Computed values

* SnTaSe$_{4}$ (space group P2/m, No. 10), nanosheet, 2 layers: PBE+D3(BJ) ⟨d$_{NN}$⟩ 2.610 Å, vertical distance between the top and bottom atoms 9.120 Å, average layer-to-layer distance 5.951 Å
* Pd3Ni (space group C2/c), (001) surface, 6.6 Å film: vdW-DF-cx (remark: doubtful: it includes the strain energy of another functional's geometry) surface formation energy 1.97 J/m²
* ScNbP2Br2 (space group Pm), sheet, 1 layer: PBE+D3(BJ) (remark: doubtful) ionisation energy 5.75 eV
* Ga5P3As2 (space group R3m), (11-20) surface, 5.9 Å film: r2SCAN+D4 ionisation energy 5.48 eV
* Cu$_{3}$InO$_{2}$ (space group R$\bar{3}$m, No. 166): PBEsol mean density of states in a window of roughly ±0.2 eV centred on E$_{F}$ 0.076 states/eV per atom, Hill shear modulus 9.81 GPa, VRH-averaged elastic modulus E 27.85 GPa, stiffness matrix element C11 76.61 GPa, stiffness matrix element C12 40.65 GPa, stiffness matrix element C13 51.19 GPa
* (010)-oriented W$_{3}$GeSi$_{5}$ surface (space group Fmm2, No. 42), 20.5 Å film: optB86b-vdW WF 4.52 eV
* Be2SeS (space group P-4m2): PBE crystal density 3.369 g cm⁻³, ⟨d$_{NN}$⟩ 2.158 Å, average distance from Se to its 4 nearest neighbors 2.219 Å, average distance from S to its 4 nearest neighbors 2.138 Å
* GaNaBr$_{4}$ (space group Cmcm, No. 63): LDA calculated band-gap energy 2.87 eV
* (001)-oriented Pd surface (space group Fm$\bar{3}$m, No. 225), 3.9 Å film: PBE mean density of states in a window of roughly ±0.2 eV centred on E$_{F}$ 2.179 states/eV per atom
* BiSbTe3 (space group R3m), sheet, 1 layer: PBE+D3(BJ) (remark: doubtful) E$_{vac}$ − E$_{CBM}$ 4.27 eV
* Pt3PdGe2Si2 (space group Pm), Al substituting for Ge (next to 2 Ge, 2 Pd and 4 Pt), 25% Al: LDA mean density of states in a window of roughly ±0.4 eV centred on E$_{F}$ 0.236 states/eV per atom
* VMgF$_{5}$ (space group C2/c, No. 15): r2SCAN magnetic moment 0.29 Bohr magnetons per atom
* (11$\bar{2}$0)-oriented CuTi surface (space group P$\bar{6}$m2, No. 187), 7.9 Å film: PBE calculated band-gap energy 0.00 eV
* MgSiO$_{3}$ (space group C2/m, No. 12), neutral O vacancy (VO) (next to 1 Si), 30-atom cell, from the pure elements: revPBE (remark: doubtful: it includes the strain energy of another functional's geometry) defect formation energy 5.33 eV
* beta-Nb$_{2}$N, neutral Nb vacancy (VNb), 27-atom cell, N-rich: PBE defect formation energy 1.44 eV
* (100)-oriented TiLaKO$_{4}$ surface (space group P4/nmm, No. 129), 7.6 Å film: HSE06 calculated smallest direct gap 4.427 eV; vs lab value: bulk TiLaKO4 (P4/nmm): band gap = 4.09 eV (powder)